Computed values

formula; space group; theory; volume per atom [Å³ per atom]; measured
Sm5Ir2O12; C2/m; r²SCAN; 14.1; -
Na4CrNp3N8; C2/m; r²SCAN; 13.6; -
KPuSn2Cl8; P-1; r²SCAN+U; 32.1; -
C5H7N3O3; P21/c; r²SCAN+rVV10; 8.9; volume 9.42 Å³/atom (90 K, diffraction)
RbGaTe2; I4/mcm; r²SCAN+rVV10; 33.5; -
RaSrTe2; R-3m; r²SCAN+rVV10; 41.8; -
CeMg2Si2; P4/mmm; r²SCAN; 20.9; volume 20.83 Å³/atom (diffraction)
Ca3Au; Cmcm; r²SCAN; 33.0; Ca3Au (Pnma): volume 33.03 Å³/atom (diffraction)
Fe3OF7; Cc; r²SCAN+U; 13.6; -
manaksite (KNaMnSi4O10); -; r²SCAN+U; 13.9; volume 13.92 Å³/atom (diffraction)
Th3SnC; Cmcm; r²SCAN; 26.3; -
Mn3Rh2Te8; C2/m; r²SCAN+rVV10; 25.8; -